Computed values

[GGA-PBEsol] CaSr3S4 in Cmmm: mean atomic volume = 25.5 Å³/atom
[GGA-PBEsol] SnSr2 in Fm-3m: mean atomic volume = 41.3 Å³/atom [experimental value: SnSr2 (Pnma): volume 37.95 Å³/atom (diffraction)]
[r2SCAN+D3(BJ)-ATM] ScMgNO in P4/mmm: mean atomic volume = 10.5 Å³/atom
[DFT-LDA] Al5PBi2Sb2 in R3m, (0001) plane strained biaxially by +1.6%: mean atomic volume = 28.7 Å³/atom
[MACE-MPA-0 (machine-learned potential)] PbCsSbBr6 in P312: mean atomic volume = 47.1 Å³/atom
[HSE06 hybrid DFT] Al3NiZnIrZr3 in P-6: mean atomic volume = 16.8 Å³/atom
[SevenNet-l3i5 (machine-learned potential)] CdCu2SiS2Se2 in Fmm2, at 1 GPa: mean atomic volume = 21.0 Å³/atom
[AM05] AlN in F-43m: mean atomic volume = 10.5 Å³/atom [experimental value: AlN (P63mc): volume 10.43 Å³/atom (diffraction)]
[GGA-PBEsol] Hg4CdS2Se3 in Imm2: mean atomic volume = 27.3 Å³/atom
[PET-OMat-S (machine-learned potential)] Hf3ZrC2N2 in P4/mmm: mean atomic volume = 12.2 Å³/atom
[r2SCAN meta-GGA] B5P2AsBiSb in P1: mean atomic volume = 14.7 Å³/atom
[PET-OMAD-S+D3(BJ) (machine-learned potential)] Al2SSe2 in I41md: mean atomic volume = 25.5 Å³/atom
[HSE06 hybrid DFT] CaSiF6 in Fm-3m: mean atomic volume = 15.4 Å³/atom
[GGA-PBEsol] Ga2ZnAgLa in I-4m2: mean atomic volume = 19.7 Å³/atom
[PET-OMAD-S (machine-learned potential)] SiTeS in I2_12_12_1: mean atomic volume = 27.3 Å³/atom
[r2SCAN meta-GGA] Mg2Ca2AsS2Cl in Imm2: mean atomic volume = 21.8 Å³/atom
[SCAN] AgTaSc in P4/nmm: mean atomic volume = 18.8 Å³/atom
[GGA-PBEsol] D022 Ni3V, (001) plane strained biaxially by +0.75%: mean atomic volume = 10.8 Å³/atom [experimental value: unstrained Ni3V (I4/mmm): volume 11.31 Å³/atom (diffraction)]
[PET-MAD-S 1.6 (machine-learned potential)] CsZnTlH4 in I4mm: mean atomic volume = 16.7 Å³/atom
[HSE06 hybrid DFT] SnCu4GeS6 in Cm, (100) plane strained biaxially by +2%: mean atomic volume = 20.0 Å³/atom
[r2SCAN meta-GGA] Pt5Os in Cmmm: mean atomic volume = 15.1 Å³/atom
[HSE06 hybrid DFT] Zn4Cd2S3Se3 in P3m1, (10-10) plane strained biaxially by -0.5%: mean atomic volume = 23.2 Å³/atom
[PET-MAD-S 1.6 (machine-learned potential)] SnAlCaGe2 in Cm (remark: doubtful): mean atomic volume = 24.1 Å³/atom
[PET-MAD-S 1.6 (machine-learned potential)] InGa2BAs4 in R3m: mean atomic volume = 21.8 Å³/atom
[MACE-MPA-0 (machine-learned potential)] Fe4HfSi3 in P4/mmm: mean atomic volume = 11.5 Å³/atom
[GGA-PBEsol] BiCo4Mn4Sb3 in P-43m: mean atomic volume = 16.0 Å³/atom
[DFT-LDA] Hg2Zn2Se3Te in P3m1: mean atomic volume = 26.0 Å³/atom
[r2SCAN+SOC] L21 AlRu2Nb, uniaxial strain ε = +1.6% along [001]: mean atomic volume = 14.7 Å³/atom [experimental value: unstrained AlRu2Nb (Fm-3m): volume 14.43 Å³/atom (diffraction)]
[vdW-DF-C09] MgZnTe2 in Pmc21: mean atomic volume = 31.4 Å³/atom
[r2SCAN meta-GGA] CaRhN in P42/mmc: mean atomic volume = 16.0 Å³/atom
[vdW-DF2] AuSr2O2I in R-3m: mean atomic volume = 26.7 Å³/atom
[SG4] TaTiHfN3 in I4mm: mean atomic volume = 10.5 Å³/atom